Computed values

Q: What does r²SCAN+rVV10 give for the (201) facet of tetragonal mercury telluride [P4_2/mnm, #136]?
A: The surface energy per unit area is 0.22 J/m2.

Task: estimate the r²SCAN+rVV10 result for rhombohedral BiAl3Te3 [R-3m, #166].
Answer: E_form -0.35 eV/atom

Q: What does r²SCAN give for V3Fe3Sn4 [Cm]?
A: The mean atomic volume is 17.8 A^3/atom.

Task: estimate the GGA-PBEsol result for cubic LiNbFeGa [F-43m, #216].
Answer: theoretical density 7.30 g/cm³, E_compound − E_competing phases 98 meV atom⁻¹ and electronic density of states at the Fermi level N(E_F) 0.47 per eV per atom

Task: estimate the r²SCAN result for tetragonal TcTe2O6 [P-42_1m, #113].
Answer: E_form -1.22 eV/atom

Task: estimate the r²SCAN result for monoclinic SrCuS2O6 [P2_1, #4] (remark: the magnetic order is undecided).
Answer: net magnetization 0.03 μB/atom

Q: What does r²SCAN give for trigonal Ca4SnO5 [P-3m1, #164]?
A: The theoretical density is 4.16 g/cm³, the E_compound − E_competing phases is 235 meV atom⁻¹ and the atomisation energy per atom is 5.23 eV/atom.

Q: What does r²SCAN give for trigonal Al5RuO9 [P321, #150]?
A: The net magnetization is 0.00 μB/atom.

Task: estimate the r²SCAN result for monoclinic MgPdC [C2/m, #12].
Answer: mean atomic volume 13.7 A^3/atom

Task: estimate the PET-OMat, harmonic, on a structure that the potential relaxed and DFT didn't result for orthorhombic BaV3NS4 [Pmmn, #59].
Answer: wavenumber of the lowest-lying q = 0 optical phonon computed with an ML potential (negative for an unstable mode) 45 1/cm, ML-potential frequency of the top Gamma-point phonon excluding the LO shift 725 1/cm, MLIP-predicted frequency of the softest cell-doubling mode (negative for an unstable mode) 30 1/cm, wavenumber of the largest imaginary mode from a machine-learned force field (written as negative, 0 if absent) 0 1/cm, highest phonon wavenumber calculated with a machine-learning force field 742 1/cm and first moment of the normalised phonon DOS from a machine-learned potential 239 1/cm

In the lab, Cu3AsS4 (Pmn21) shows a volume of 18.46 Å³/atom (diffraction).
Task: estimate the r²SCAN+rVV10 result for Cu3AsS4 [I-42m].
Answer: mean atomic volume 17.9 A^3/atom

Q: What does r²SCAN give for cubic V4MnCo3 [Im-3m, #229]?
A: The theoretical density is 7.56 g/cm³, the E_compound − E_competing phases is 43 meV atom⁻¹, the atomisation energy per atom is 4.66 eV/atom and the electronic density of states at the Fermi level N(E_F) is 0.45 per eV per atom.

As measured, Cs2Te (Pnma) has a band gap of 3.2 eV (p-type).
Q: What does HSE give for hexagonal cesium telluride [P6_3/mmc, #194]?
A: The calculated minimum direct energy gap is 2.67 eV.

Q: What does r²SCAN give for monoclinic CuSc2O4 [P2_1/c, #14]?
A: The calculated minimum direct energy gap is 2.12 eV.

Q: What does r²SCAN give for orthorhombic FeCuGe [Pbcm, #57]?
A: The spin-spiral energy gain over the lowest collinear state is 0.0 meV per magnetic atom, the turn angle per unit length of the magnetic spiral is 0 ° per nm, the angle away from parallel or antiparallel alignment for the spiral's nearest rotating spins is 0.00 deg and the portion of the energy cost of twisting the magnetic order offset by frustrated couplings is 0.00 %.

Q: What does HSE06, with r²SCAN's spin-orbit correction give for tetragonal Ag2MgSiTe4 [I-4, #82] (light: sun, lifetime: 1, gap: HSE06, bands: semilocal)?
A: The calculated band gap E_g in the photovoltaic cell is 1.61 eV.

Task: estimate the G0W0 with spin-orbit coupling result for Be3Te8SeO16F12 [Pm].
Answer: calculated bandgap 6.04 eV

Task: estimate the r²SCAN result for tetragonal niobium oxyphosphate [I-4m2, #119].
Answer: theoretical density 4.12 g/cm³, E_compound − E_competing phases 35 meV atom⁻¹ and atomisation energy per atom 6.07 eV/atom

Q: What does r²SCAN+rVV10 give for orthorhombic Zr3O5Se [Pmmn, #59]?
A: The calculated bandgap is 1.96 eV.

Q: What does r²SCAN give for Sc3N [C2/m]?
A: The net magnetization is 0.00 μB/atom.

Experimentally, SrRu2O6 (P-31m) has a band gap of 0.4 eV (single crystal, 10 K, Ru L3 RIXS).
Task: estimate the HSE result for trigonal SrRu2O6 [P-31m, #162].
Answer: calculated minimum direct energy gap 2.48 eV

Q: What does GGA-PBEsol give for orthorhombic Co4Rh5Pt [Amm2, #38]?
A: The highest magnetic moment on any atom is 1.92 Bohr magnetons, the J_s is 0.94 T, the absolute value of the spin polarization at E_F is 9 % and the min(E_non-FM) − E_FM is 28 meV per magnetic atom.

Q: What does r²SCAN give for monoclinic Nb8C [C2/m, #12]?
A: The theoretical density is 8.24 g/cm³, the E_compound − E_competing phases is 74 meV atom⁻¹, the atomisation energy per atom is 6.69 eV/atom and the electronic density of states at the Fermi level N(E_F) is 0.97 per eV per atom.

Task: estimate the r²SCAN result for orthorhombic Gd2RuO5 [Pnma, #62].
Answer: theoretical density 7.29 g/cm³, E_compound − E_competing phases 152 meV atom⁻¹ and atomisation energy per atom 6.24 eV/atom